- chalcopyrite copper aluminum ditelluride, substitutional Ag on the Al site (Ag_Al), 25% Ag doping: r²SCAN lattice constant a 6.011 Å, lattice constant c 12.20 Å, mean distance from the doped site to its 4 nearest neighbours 2.730 Å, change in volume per atom 0.564 %
- Pb3Sn3SSe5 (space group P3m1), Bi substituting for Sn (site 2 of 3), 1 in 12: r²SCAN lattice constant a 4.290 Å, lattice constant c 21.15 Å, mean distance from the doped site to its 6 nearest neighbours 2.941 Å, change in volume per atom -0.226 %
- Ga2NAs (space group Pm), C substituting for N (site 3 of 3), 1 in 6: r²SCAN lattice constant a 6.227 Å, lattice constant b 3.547 Å, lattice constant c 8.996 Å, mean distance from the doped site to its 4 nearest neighbours 2.038 Å, change in volume per atom -0.111 %
- FeCo2Ge2 (space group Pmma): r²SCAN lattice constant a 4.972 Å, lattice constant b 3.790 Å, lattice constant c 6.719 Å
- Cd4Hg3Te7 (space group Cm), substitutional Cl on the Te site (Cl_Te) (site 1 of 7), site fraction 1/21: r²SCAN lattice constant a 8.072 Å, lattice constant b 4.671 Å, lattice constant c 26.57 Å, change in volume per atom 0.714 %
- HfSeTe (space group I-4m2): r²SCAN lattice constant a 7.945 Å, lattice constant c 11.20 Å
- In6GaBi (space group P4/mmm), Hg substituting for In (next to 4 Ga and 8 In), 1 in 24: r²SCAN lattice constant a 4.912 Å, lattice constant c 8.690 Å, mean distance from the doped site to its 12 nearest neighbours 3.263 Å, change in volume per atom -0.269 %
- La2RhCo3As4 (space group C222), substitutional Mn on the Co site (Mn_Co) (5-fold site), site fraction 1/9: PBEsol lattice constant a 5.919 Å, lattice constant b 5.931 Å, lattice constant c 9.490 Å, mean distance from the doped site to its 5 nearest neighbours 2.383 Å, change in volume per atom 0.669 %
- CeC3O6H3 (space group R3m): PBEsol lattice constant a 10.64 Å, lattice constant c 4.066 Å [experiment: a = 10.706, c = 4.12 Å (296 K, diffraction)]
- Ta2NbAl9 (space group I4/mmm): r²SCAN lattice constant a 3.835 Å, lattice constant c 25.59 Å
- Ir2Rh3Co5 (space group P3m1), substitutional Fe on the Co site (Fe_Co) (site 3 of 5), 20% Fe doping: PBEsol lattice constant a 2.632 Å, lattice constant c 20.64 Å, mean distance from the doped site to its 12 nearest neighbours 2.545 Å, change in volume per atom 0.593 %
- Ca2Zn4Ga3Si (space group P-4m2), substitutional Ag on the Zn site (Ag_Zn) (site 3 of 3), site fraction 1/12: r²SCAN lattice constant a 4.151 Å, lattice constant c 10.84 Å, mean distance from the doped site to its 5 nearest neighbours 2.590 Å, change in volume per atom 0.753 %
- RhAgF6 (space group R-3), substitutional Cu on the Ag site (Cu_Ag), site fraction 1/4: r²SCAN lattice constant a 4.992 Å, lattice constant c 14.24 Å, mean distance from the doped site to its 6 nearest neighbours 1.996 Å, change in volume per atom -3.838 %
- LaMnSiN (space group P4/nmm): r²SCAN lattice constant a 3.835 Å, lattice constant c 8.666 Å
- D019 MoCo3 (space group P63/mmc), substitutional Hf on the Mo site (Hf_Mo), site fraction 1/6: r²SCAN lattice constant a 5.082 Å, lattice constant c 4.099 Å, mean distance from the doped site to its 12 nearest neighbours 2.590 Å, change in volume per atom 1.023 %
- KRhTe2 (space group R3m): PBEsol lattice constant a 4.078 Å, lattice constant c 22.90 Å, density 6.001 g/cm³, mean distance to the nearest neighbour 2.868 Å, shortest distance between two atoms 2.670 Å
- dolomite-type CaCoC2O6, substitutional P on the O site (P_O), site fraction 1/24: HSE06 lattice constant a 4.890 Å, lattice constant c 16.41 Å, mean distance from the doped site to its nearest neighbour 1.749 Å, change in volume per atom 4.064 %
- BaCaIrGa (space group R3m): r²SCAN lattice constant a 4.331 Å, lattice constant c 24.11 Å, density 5.588 g/cm³, mean distance to the nearest neighbour 2.851 Å, shortest distance between two atoms 2.501 Å
- pyrochlore gadolinium stannate, substitutional Sr on the Gd site (Sr_Gd), site fraction 1/8: PBEsol lattice constant a 10.48 Å, mean distance from the doped site to its 8 nearest neighbours 2.567 Å, change in volume per atom 0.872 %
- ordered In0.75Al0.25N (space group Pmm2): r²SCAN lattice constant a 3.399 Å, lattice constant b 6.877 Å, lattice constant c 4.833 Å
- NbVC (space group P3m1), S substituting for C (next to 6 V), 1 in 12: r²SCAN lattice constant a 3.054 Å, lattice constant c 14.21 Å, mean distance from the doped site to its 6 nearest neighbours 2.204 Å, change in volume per atom 1.870 %
- Ge2Si3C5 (space group P1), Bi substituting for Ge (next to 1 C), 1 in 8: r²SCAN lattice constant a 3.036 Å, lattice constant b 4.511 Å, lattice constant c 8.701 Å, mean distance from the doped site to its nearest neighbour 2.405 Å, change in volume per atom 1.984 %
- ZnN6 (space group C2), substitutional F on the N site (F_N) (site 4 of 8), 2.78% F doping: HSE06 lattice constant a 11.16 Å, lattice constant b 5.760 Å, lattice constant c 7.301 Å, mean distance from the doped site to its 2 nearest neighbours 1.516 Å, change in volume per atom -0.078 %
- ZrCuAl (space group Imma): r²SCAN lattice constant a 5.114 Å, lattice constant b 5.244 Å, lattice constant c 7.238 Å
- CrZrTaC3 (space group Imm2), substitutional S on the C site (S_C) (site 1 of 3), site fraction 1/15: PBEsol lattice constant a 3.148 Å, lattice constant b 4.517 Å, lattice constant c 9.379 Å, mean distance from the doped site to its 6 nearest neighbours 2.427 Å, change in volume per atom 2.752 %
- Ga5Al3P3As5 (space group P3m1): r²SCAN lattice constant a 3.945 Å, lattice constant c 26.00 Å
- BaHgSe2 (space group Pmc21), Cd substituting for Hg (3-fold site), 12.5% Cd: HSE06 lattice constant a 4.406 Å, lattice constant b 15.04 Å, lattice constant c 7.686 Å, mean distance from the doped site to its 3 nearest neighbours 2.634 Å, change in volume per atom -0.093 %
- InGa3P3As (space group Cm), Sb substituting for P (site 2 of 4), 1 in 12: r²SCAN lattice constant a 7.992 Å, lattice constant b 15.99 Å, lattice constant c 5.665 Å, mean distance from the doped site to its 4 nearest neighbours 2.623 Å, change in volume per atom 2.229 %
- ScGa5N6 (space group P3m1), substitutional As on the N site (As_N) (site 2 of 6), site fraction 1/18: HSE06 lattice constant a 3.266 Å, lattice constant c 15.98 Å, mean distance from the doped site to its 4 nearest neighbours 2.421 Å, change in volume per atom 3.663 %
- Co2PtAl3 (space group P4/mmm): r²SCAN lattice constant a 2.802 Å, lattice constant c 9.414 Å, density 8.851 g/cm³, mean distance to the nearest neighbour 2.492 Å, shortest distance between two atoms 2.453 Å
- Zr4InN2 (space group Cmcm), substitutional Cd on the In site (Cd_In), site fraction 1/4: r²SCAN lattice constant a 3.416 Å, lattice constant b 11.43 Å, lattice constant c 11.85 Å, mean distance from the doped site to its 6 nearest neighbours 2.869 Å, change in volume per atom -0.230 %
- CaNi2SiAs (space group I4mm), substitutional Ga on the As site (Ga_As), site fraction 1/5: r²SCAN lattice constant a 4.002 Å, lattice constant c 9.785 Å, mean distance from the doped site to its 5 nearest neighbours 2.432 Å, change in volume per atom 0.600 %